InAgCs2Cl6 double perovskite, +4.5% biaxial strain in the (001) plane / PBEsol / theoretical smallest direct gap: 1.028 eV
GaIn3P4 (space group P3m1) / PBEsol / theoretical smallest direct gap: 0.464 eV; vs expt.: In0.75Ga0.25P (P63mc): band gap 1.6 eV (nanostructure, 10 K, photoluminescence assigned to band-to-band emission)
WCd2ZnN4 (space group Pc), -0.75% biaxial strain in the (001) plane / PBE / theoretical smallest direct gap: 1.692 eV
LuTlSe2 (space group R-3m), on the lattice of ScTlSe2 / PBEsol / theoretical smallest direct gap: 1.781 eV
ScBiO3 (space group P3m1) / PBE0 / theoretical smallest direct gap: 3.013 eV
InCu2YO4 (space group C2/m), on the lattice of ScCu2InO4 / PBEsol / theoretical smallest direct gap: 1.472 eV
AlCa2AsO6 (space group Fm-3m), at 6 GPa / PBE / theoretical smallest direct gap: 2.519 eV
AlIn3As4 (space group P-43m) / HSEsol / theoretical smallest direct gap: 0.694 eV
Zn3MgO4 (space group Amm2), -3.6% uniaxial strain along [010] / HSE06@PBE / theoretical smallest direct gap: 2.945 eV; vs expt.: Mg0.25Zn0.75O (alloy, wurtzite, P63mc): band gap 3.8 eV (film, 300 K, optical absorption)
CuBS2 (space group R3m) / PBE / theoretical smallest direct gap: 0.245 eV; vs expt.: CuBS2 (I-42d): optical gap 3.61 eV (at an unstated temperature, by diffuse reflectance, on a powder)
AlInN2 (space group P3m1) / PBE0 / theoretical smallest direct gap: 2.319 eV; vs expt.: Al0.5In0.5N (alloy, wurtzite, P63mc): optical gap 2.56 eV (film, sputtered on sapphire, degenerate n-type 10^20-10^21 cm-3, Burstein-Moss shifted)
zinc-blende AlP (space group F-43m), +2.4% biaxial strain in the (110) plane, other dimensions held / LDA / theoretical smallest direct gap: 2.665 eV; vs expt.: unstrained AlP (zincblende, F-43m): smallest direct gap 3.62 eV (298 K)
GaHgS2Cl (space group P2/m), on the lattice of CdGaS2Cl / revPBE / theoretical smallest direct gap: 0.568 eV
Pb3ICl5, two-dimensional structure / HSE06@PBE / theoretical smallest direct gap: 3.751 eV
MoWSe2Te2 (space group P3m1) / LDA / theoretical smallest direct gap: 1.189 eV
WMoSe4, sheet, on the lattice of WMoS4 / rSCAN / theoretical smallest direct gap: 1.556 eV
HfZn4GeSi2N8 (space group P1) / GLLB-SC / theoretical smallest direct gap: 4.186 eV
CdZnSSe (space group P3m1) / HSE06@PBE / theoretical smallest direct gap: 1.552 eV; vs expt.: Cd0.5Zn0.5S0.5Se0.5 (wurtzite, P63mc): band gap 2.45 eV (film, 300 K, optical transmission)
wurtzite AlN (space group P63mc), at 9 GPa / LDA / theoretical smallest direct gap: 4.406 eV; vs expt.: AlN (2H, P63mc) at ambient pressure: band gap 6.2 eV (300 K)
SnO2 (space group P42/nmc) / HSE06@PBE / theoretical smallest direct gap: 2.365 eV; vs expt.: SnO2 (P42/mnm): band gap 3.6 eV (bulk)
Ga4TeSeS2 (space group P3m1) / GW (G₀W₀@PBE) / theoretical smallest direct gap: 1.258 eV
PtTiS4 (space group P3m1), on the lattice of SnPtS4 / LDA (remark: doubtful: the gap is so narrow that the bands may be crossed or inverted) / theoretical smallest direct gap: 0.080 eV
Zn3CdMg2O6 (space group Cm), -0.75% uniaxial strain along [001] / PBEsol / theoretical smallest direct gap: 1.097 eV
Bi2Sn2Pb4O13 (space group Imm2) / PBEsol / theoretical smallest direct gap: 1.332 eV